Simulation summary

Crystal  Symmetry  Functional  Result  lab value
α-sodium tetrathiophosphate  -  r2SCAN+rVV10  volume 21 Å^3/atom  volume 21.44 Å³/atom (300 K, diffraction)
Ca2ZnN2  I4/mmm  HSE06  calculated E$_{gap}$ 1.6 eV  band gap 1.6 eV (crystalline Ca2ZnN2, powder)